GGA-PBE gives Zr3PtS8 in R-3m, No. 166 (-3% biaxial strain parallel to (11-20), zero out-of-plane strain) an E_strained − E_unstrained of 12.94 meV/atom and a mean in-plane stress σ_∥ (positive = tensile) of -3.146 GPa.
GGA-PBEsol predicts that GeHgTe2 in R-3m, No. 166 has a formation enthalpy of -0.08 eV per atom.
In experiments on Cu2O (Pn-3m), the shear modulus is 10.3 GPa (single crystal, ultrasonic), the Young's modulus is 30.12 GPa, the C11 is 121 GPa (cuprite, simple cubic, quoted earlier experiment), the C12 is 105 GPa and the C44 is 13.6 GPa (cuprite, 293 K). RPBE predicts that Cu2O in Pn-3m, No. 224 has a polycrystalline shear modulus in the Voigt-Reuss-Hill approximation of 9.11 GPa, a modulus of elasticity (Hill average) of 26.55 GPa, an elastic stiffness constant C11 of 115.9 GPa, an elastic stiffness constant C12 of 98.52 GPa and an elastic stiffness constant C44 of 9.40 GPa.
GGA-PBEsol gives CdZnSn2O6 in R3 (+0.5% biaxial strain in the (0001) plane) an E_strained − E_unstrained of 0.514 meV/atom and a mean in-plane stress σ_∥ (positive = tensile) of 1.582 GPa.
GGA-PBE gives a 2D form of Ga3Se2S (in-plane ε_xx = ε_yy = -1.5%) an ionization potential (IP) of 6.01 eV.
PBE+U predicts that Mn2Tl2O5 in Cmc21, No. 36 has a maximum local spin moment of 4.620 μB.
In the lab, Cu3SbS4 (famatinite, I-42m) shows a band gap of 0.74 eV (298 K). HSE06 hybrid DFT gives Cu3SbS4 in I-43m, No. 217 a computed E_gap of 1.38 eV.
GGA-PBEsol gives HfTiO4 in Pmmn (at 4 GPa) (remark: doubtful) a harmonic mean of the directional hole effective masses of 1.081 m0.
GGA-PBEsol predicts that BaSr2Sn3O9 in P4/mmm, No. 123 (+3% biaxial strain parallel to (001), zero out-of-plane strain) has a nearest-neighbor distance averaged over all atoms of 2.241 Å, a smallest first-neighbour distance of tin of 2.028 Å and a maximum distance from Sn to its first-shell neighbors of 2.104 Å.
As measured, Al0.5Ga1.5O3 (alloy, monoclinic beta, C2/m) has a band gap of 5.15 eV (film, XPS energy loss onset). GW (G0W0@PBE) predicts that Ga3AlO6 in R3, No. 146 has a computed E_gap of 5.36 eV.
HSE06 hybrid DFT predicts that TiSiO4 in F-43m, No. 216 has a computed E_gap of 5.91 eV.
MS2 predicts that Cd6MgSeTe6 in Cm has a conduction-band effective mass of 0.10 m0.
r2SCAN meta-GGA predicts that In2Al2As3Sb in Pm has a lattice constant a of 6.010 Å, a b lattice parameter of 4.253 Å, a unit cell dimension c of 8.490 Å, a ρ of 4.822 g/cm3, a nearest-neighbor distance averaged over all atoms of 2.526 Å and a ∠(a, c) of the conventional cell of 90.21 degrees.
revPBE gives SnGe2Te3 in P4/mmm (remark: doubtful: it includes the strain energy of another functional's geometry) a formation enthalpy of -0.10 eV per atom.
GGA-PBE gives GeSi4C4Sn in P3m1, No. 156 (2 GPa) (remark: doubtful) a density of states within about 0.2 eV of the Fermi energy of 0.187 states/eV per atom.
SCAN gives Rh2O3(II)-type In2O3 (remark: doubtful: it includes the strain energy of another functional's geometry) an energy difference ΔE with respect to the Pnma phase of -185.3 meV/atom.